Crystal  Space group  Case  Theory  Remark  Result  measured
GeSi3  P3m1  -  LDA  -  length of lattice vector a 3.842 angstrom; unit cell dimension c 6.350 angstrom; ρ 3.208 g/cc; mean distance to the closest neighbouring atom 2.355 angstrom; minimum distance from Ge to its nearest neighbors 2.367 angstrom; distance from germanium to the furthest atom in its first coordination sphere 2.396 angstrom  -
trigonal C3GeNb3Sn  P3m1, #156  -  rVV10  -  length of lattice vector a 3.389 angstrom; unit cell dimension c 14.28 angstrom; ρ 5.916 g/cc; mean distance to the closest neighbouring atom 2.203 angstrom  -
hexagonal NbTe4W  P-6m2, #187  +1% [1-100] uniaxial strain  rev-vdW-DF2  -  length of lattice vector a 3.626 angstrom; unit cell dimension c 13.85 angstrom; ρ 8.341 g/cc; mean distance to the closest neighbouring atom 2.770 angstrom; minimum distance from Te to its nearest neighbors 2.748 angstrom; distance from tellurium to the furthest atom in its first coordination sphere 2.800 angstrom  -
HfTi3O8  P2/m  -  LDA  -  length of lattice vector a 4.602 angstrom; unit-cell parameter b 2.999 angstrom; unit cell dimension c 9.212 angstrom; ρ 5.879 g/cc; mean distance to the closest neighbouring atom 1.953 angstrom; conventional unit cell angle β 90.10 °  -
orthorhombic Ag3Cu3Sn2  Amm2, #38  under biaxial strain of -0.8% in the (001) plane  PBEsol  -  length of lattice vector a 4.421 angstrom; unit-cell parameter b 5.744 angstrom; unit cell dimension c 10.15 angstrom; ρ 9.689 g/cc; mean distance to the closest neighbouring atom 2.711 angstrom; minimum distance from Ag to its nearest neighbors 2.731 angstrom  -
corundum-type Mg4O9Ta2  P-3c1, #165  -  r2SCAN  -  length of lattice vector a 5.151 angstrom; unit cell dimension c 14.03 angstrom; ρ 6.214 g/cc; mean distance to the closest neighbouring atom 1.966 angstrom; minimum distance from Ta to its nearest neighbors 1.906 angstrom; distance from tantalum to the furthest atom in its first coordination sphere 2.120 angstrom  a = 5.17, c = 14.143 Å (Nb2Mn4O9 type)
trigonal ordered W0.75Mo0.25Se1.5Te0.5  P3m1, #156  -  PBE+D3(BJ)  -  length of lattice vector a 3.334 angstrom; unit cell dimension c 26.05 angstrom; ρ 9.116 g/cc; mean distance to the closest neighbouring atom 2.569 angstrom  -
α-manganese(II) telluride  -  -0.5% [1-100] uniaxial strain  PBE  -  length of lattice vector a 4.073 angstrom; unit cell dimension c 6.415 angstrom; ρ 6.557 g/cc; mean distance to the closest neighbouring atom 2.845 angstrom; minimum distance from Te to its nearest neighbors 2.845 angstrom; distance from tellurium to the furthest atom in its first coordination sphere 2.852 angstrom  unstrained MnTe (NiAs type, P63/mmc): a = 4.12, c = 6.69 Å; unstrained MnTe (α, NiAs type, P63/mmc): density 6.14 g/cm³ (from older lattice constants, X-ray lattice constants)
monoclinic chromium thiophosphate  C2/m, #12  under biaxial strain of -2.25% in the (001) plane  rev-vdW-DF2  -  length of lattice vector a 10.64 angstrom; unit-cell parameter b 7.058 angstrom; unit cell dimension c 6.194 angstrom; ρ 3.015 g/cc; mean distance to the closest neighbouring atom 2.107 angstrom; minimum distance from Cr to its nearest neighbors 2.372 angstrom  CrPS4 (C2/m): a = 10.857, b = 7.248, c = 6.142 Å (powder X-ray diffraction, on the paper's own axes); unstrained CrPS4 (C2): density 2.88 g/cm³ (directly measured density)
tetragonal Fe7In16Zr6  I4/mmm, #139  -  PBE  -  length of lattice vector a 9.380 angstrom; unit cell dimension c 13.12 angstrom  -
rhombohedral Al4Nb3Ru8Ti  R-3m, #166  under biaxial strain of +1.2% in the (0001) plane  PBEsol  -  length of lattice vector a 4.366 angstrom; unit cell dimension c 41.83 angstrom; ρ 8.967 g/cc; mean distance to the closest neighbouring atom 2.599 angstrom; minimum distance from Ru to its nearest neighbors 2.570 angstrom; distance from ruthenium to the furthest atom in its first coordination sphere 2.679 angstrom  -
corundum-type indium(III) oxide  R-3c, #167  -  PBEsol  -  length of lattice vector a 5.518 angstrom; unit cell dimension c 14.55 angstrom; ρ 7.210 g/cc; mean distance to the closest neighbouring atom 2.133 angstrom; minimum distance from In to its nearest neighbors 2.133 angstrom; distance from indium to the furthest atom in its first coordination sphere 2.260 angstrom  a = 5.49, c = 14.52 Å (corundum type), density 7.3115 g/cm³ (α, corundum)
SnGe  I-4m2  +2.4% uniaxial strain along [110]  PBE  -  length of lattice vector a 5.586 angstrom; unit cell dimension c 3.085 angstrom; ρ 6.605 g/cc; mean distance to the closest neighbouring atom 2.898 angstrom; minimum distance from Sn to its nearest neighbors 2.898 angstrom; distance from tin to the furthest atom in its first coordination sphere 3.085 angstrom  -
tetragonal InLiO  P4/mmm, #123  under biaxial strain of +1% in the (001) plane  PBEsol  -  length of lattice vector a 3.011 angstrom; unit cell dimension c 4.450 angstrom; ρ 5.670 g/cc; mean distance to the closest neighbouring atom 2.161 angstrom; minimum distance from Li to its nearest neighbors 2.129 angstrom; distance from lithium to the furthest atom in its first coordination sphere 2.129 angstrom  -
trigonal Au2CuSn3  P-3m1, #164  -2% [1-100] uniaxial strain  PBEsol  -  length of lattice vector a 4.216 angstrom; unit cell dimension c 16.07 angstrom; ρ 10.75 g/cc; mean distance to the closest neighbouring atom 2.695 angstrom; minimum distance from Sn to its nearest neighbors 2.716 angstrom; distance from tin to the furthest atom in its first coordination sphere 2.838 angstrom  -
γ-triphosphorus pentanitride  -  under biaxial strain of -3.6% in the (001) plane  LDA  -  length of lattice vector a 2.516 angstrom; unit-cell parameter b 12.34 angstrom; unit cell dimension c 4.409 angstrom; ρ 3.953 g/cc; mean distance to the closest neighbouring atom 1.650 angstrom; minimum distance from N to its nearest neighbors 1.561 angstrom  P3N5 (Imm2): a = 2.613 Å (powder XRD, on the paper's own axes); unstrained P3N5 (γ, Imm2): density 3.65 g/cm³
rhombohedral ordered Cd0.25Zn0.75S0.25Se0.75  R3m, #160  -  r2SCAN  -  length of lattice vector a 8.070 angstrom; unit cell dimension c 9.922 angstrom; ρ 5.141 g/cc; mean distance to the closest neighbouring atom 2.421 angstrom; minimum distance from Zn to its nearest neighbors 2.366 angstrom; distance from zinc to the furthest atom in its first coordination sphere 2.465 angstrom  -
tetragonal GaIn2N4Y  I4/mmm, #139  -  PBE  -  length of lattice vector a 4.790 angstrom; unit cell dimension c 8.934 angstrom; ρ 7.199 g/cc; mean distance to the closest neighbouring atom 2.181 angstrom  -
HoTb2Ni4Ge4  Immm  -  PBE  -  length of lattice vector a 4.101 angstrom; unit-cell parameter b 6.694 angstrom; unit cell dimension c 13.54 angstrom  -
ZrSnO4  P-3m1  -  PBE+D3(BJ)  -  length of lattice vector a 3.246 angstrom; unit cell dimension c 9.136 angstrom; ρ 5.455 g/cc; mean distance to the closest neighbouring atom 2.118 angstrom; minimum distance from Sn to its nearest neighbors 2.125 angstrom; distance from tin to the furthest atom in its first coordination sphere 2.125 angstrom  -
orthorhombic Co2NiSi6  Fmmm, #69  -  PBE  -  length of lattice vector a 5.380 angstrom; unit-cell parameter b 5.382 angstrom; unit cell dimension c 16.18 angstrom; ρ 4.891 g/cc; mean distance to the closest neighbouring atom 2.319 angstrom  -
HTaO3  R-3c  at 4 GPa  PBEsol  -  length of lattice vector a 4.624 angstrom; unit cell dimension c 14.17 angstrom; ρ 8.734 g/cc; mean distance to the closest neighbouring atom 1.551 angstrom; mean H-site bond distance (CN = 3) 1.443 angstrom  -
tetragonal Hf5N6Ti  P4/mmm, #123  -  PBEsol  -  length of lattice vector a 3.147 angstrom; unit cell dimension c 13.39 angstrom; ρ 12.83 g/cc; mean distance to the closest neighbouring atom 2.194 angstrom  -
tetragonal Nb2S5  I4/mmm, #139  under 4 GPa  PBEsol  -  length of lattice vector a 6.449 angstrom; unit cell dimension c 10.38 angstrom; ρ 2.663 g/cc; mean distance to the closest neighbouring atom 2.267 angstrom; minimum nearest-neighbour distance for Nb 2.207 angstrom  -
hexagonal Mo2N3Ti  P-6m2, #187  -  PBEsol  -  length of lattice vector a 2.844 angstrom; unit cell dimension c 16.61 angstrom; ρ 8.044 g/cc; mean distance to the closest neighbouring atom 2.142 angstrom  -
trigonal Ge2Pd3Pt2Sn3  P3m1, #156  under 4 GPa  r2SCAN  -  length of lattice vector a 4.042 angstrom; unit cell dimension c 13.70 angstrom; ρ 10.37 g/cc; mean distance to the closest neighbouring atom 2.589 angstrom; minimum distance from Pd to its nearest neighbors 2.488 angstrom; distance from palladium to the furthest atom in its first coordination sphere 2.858 angstrom  -
soda niter (sodium nitrate)  -  under biaxial strain of -1.2% in the (0001) plane  PBEsol  -  length of lattice vector a 5.051 angstrom; unit cell dimension c 16.68 angstrom; ρ 2.297 g/cc; mean distance to the closest neighbouring atom 1.484 angstrom; minimum distance from O to its nearest neighbors 1.261 angstrom; distance from oxygen to the furthest atom in its first coordination sphere 1.261 angstrom  unstrained NaNO3 (nitratine, R-3c): a = 5.072 Å, density 2.25 g/cm³ (specific gravity)
MnFe2Ni  C2/m  -1% biaxial strain in the (001) plane  PBEsol  doubtful  length of lattice vector a 8.081 angstrom; unit-cell parameter b 2.405 angstrom; unit cell dimension c 4.268 angstrom; ρ 9.136 g/cc; mean distance to the closest neighbouring atom 2.405 angstrom; minimum distance from Ni to its nearest neighbors 2.405 angstrom  -
hexagonal ordered Al0.25Ga0.75BNP  P-6m2, #187  under biaxial strain of +3% in the (0001) plane  PBE+D3(BJ)  -  length of lattice vector a 6.568 angstrom; unit cell dimension c 6.652 angstrom; ρ 3.069 g/cc; mean distance to the closest neighbouring atom 1.889 angstrom; minimum distance from Ga to its nearest neighbors 1.905 angstrom; distance from gallium to the furthest atom in its first coordination sphere 1.911 angstrom  -
orthorhombic Ga6Mn6Y  Immm, #71  -  PBE  -  length of lattice vector a 5.160 angstrom; unit-cell parameter b 8.604 angstrom; unit cell dimension c 8.658 angstrom  -
orthorhombic MgGeN2  Pna21  -0.75% biaxial strain in the (001) plane  PBEsol  -  length of lattice vector a 5.458 angstrom; unit-cell parameter b 6.570 angstrom; unit cell dimension c 5.199 angstrom; ρ 4.452 g/cc; mean distance to the closest neighbouring atom 1.906 angstrom; minimum distance from N to its nearest neighbors 1.849 angstrom  MgGeN2 (wurtzite-derived orthorhombic, Pna21): a = 5.494, b = 6.611, c = 5.166 Å (powder, on the paper's own axes); unstrained MgGeN2 (Pna21): density 4.41 g/cm³ (X-ray density, X-ray powder diffraction)
rhombohedral CoIrNi2Si8  R3m, #160  under 6 GPa  PBEsol  -  length of lattice vector a 3.787 angstrom; unit cell dimension c 37.62 angstrom; ρ 6.327 g/cc; mean distance to the closest neighbouring atom 2.290 angstrom; mean Ir-site bond distance (CN = 8) 2.410 angstrom  -